Computed values

Crystal, Symmetry, Case, lab value, Method, Remark, Result
GaReW2, "P4/nmm, No. 129", -, -, r²SCAN, -, bulk modulus 277 GPa
Hg2Ir3Sc4, "R-3m, No. 166", -, -, r²SCAN, -, net moment 0.0 μB per atom
(001)-oriented Zr2LaN4 surface, "Pnma, No. 62", -, -, r²SCAN, -, surface energy 1.1 J/m²
Ti2PaLaN4, "Pmmn, No. 59", -, -, r²SCAN, -, shear modulus 107 GPa; Young's modulus 271 GPa
strontium zirconium oxide, "R-3c, No. 167", -, SrZrO3 (Pnma): volume 13.79 Å³/atom (diffraction), r²SCAN, -, volume 14 Å³ per atom
Sc3NaB4Sb2, "P-3m1, No. 164", -, -, r²SCAN, -, bulk modulus 103 GPa
Ba7Cu8AuSi16O48, P1, -, -, HSE, -, computed least direct gap 2.85 eV; density 4.29 g/cm³
Al2Te2Se, "Cmc21, No. 36", Zn at the Al position, -, "r2SCAN+rVV10, against HSE06's band edges", -, "Zn's acceptor level above the valence-band top 0.35 eV; defect's deepest level, from the nearer band edge 0.35 eV"
Ca15EuO32, "I4/mmm, No. 139", -, -, PBE0, the magnetic order is undecided, largest atomic moment 6.79 μB; magnetisation 0.14 T
In2Cu2Tl3Li2NaS10, "C2, No. 5", -, -, r²SCAN, -, volume 23 Å³ per atom
BeCu2SiO4, "I-42m, No. 121", -, -, r2SCAN+rVV10, -, density 4.99 g/cm³; cohesive energy 5.47 eV/atom
MoPb12KS14, "R-3, No. 148", spins: c, -, "HSE06 with spin-orbit coupling, spins along c", -, band gap by HSE06 with spin-orbit coupling 0.74 eV; inversion energy by HSE06 (negative if inverted) 0.76 eV
pyrochlore yttrium hafnate, -, -, -, "r2SCAN, of the electrons alone, at long wavelengths", -, birefringence 0.000; refractive index 2.049
AlGa7Sb8, "F-43m, No. 216", -, -, "HSE06 with spin-orbit coupling where it matters, at 300 K", -, density-of-states mass of the holes in HSE06 0.44 mₑ
Tc2WSi, "P4/mmm, No. 123", -, -, r²SCAN, -, volume 14 Å³ per atom
anatase-type zirconium oxide, "I41/amd, No. 141", -, -, the RPA on two polymorphs (on r2SCAN's orbitals), -, energy above the other structure by the RPA 69 meV per atom
Cu3Se2S, "Cmcm, No. 63", -, -, r²SCAN, -, density 5.69 g/cm³; energy above competing phases -6 meV/atom; cohesive energy 3.52 eV/atom; states at Fermi level 0.32 per eV per atom
Ca8Cr7VO32, I222, -, -, r2SCAN+U, -, energy of formation -2.5 eV per atom
ThGa6Te8, "P-3m1, No. 164", -, -, r2SCAN+D4, -, volume 32 Å³ per atom
Ga2MgTe4, "I-4, No. 82", -, -, DD-r2SCANH with spin-orbit coupling, -, excess of the least direct gap over the band gap by DD-r2SCANH 0.31 eV
BeZnMgF6, "Pna21, No. 33", -, -, HSE, -, computed band gap 7.5 eV
ZnCd12Mg2Sr6As14, "P-3, No. 147", element: Zn, -, "a learned potential, harmonic, on a structure that the potential relaxed and DFT didn't", -, "lowest optical phonon at Γ (negative if imaginary) by a learned potential -58 cm⁻¹; highest phonon at Γ without the LO shift by a learned potential 265 cm⁻¹; lowest phonon among the waves that double the cell (negative if imaginary) by a learned potential -63 cm⁻¹; most imaginary phonon (negative, or 0 if there is none) by a learned potential -63 cm⁻¹; top of the phonon spectrum by a learned potential 269 cm⁻¹"
Ba5Y8Mn4O21, I4/m, -, -, r2SCAN+U, -, volume 15 Å³ per atom
Mo2Ta7RbN10, "P-6m2, No. 187", -, -, r2SCAN+rVV10, -, energy of formation -1.2 eV per atom